Buckingham (force field) predicts that anatase TiO2 (+0.8% uniaxial strain along [001]) (remark: without LO-TO splitting) has an ω_max(Γ) of 827 cm⁻¹. Measurements on unstrained TiO2 (anatase, I41/amd) find a highest zone-centre phonon of 639 cm⁻¹ (powder, Raman).

BEEF-vdW gives Co3PdN in Pm-3m (remark: without LO-TO splitting) an ω_max(Γ) of 548 cm⁻¹.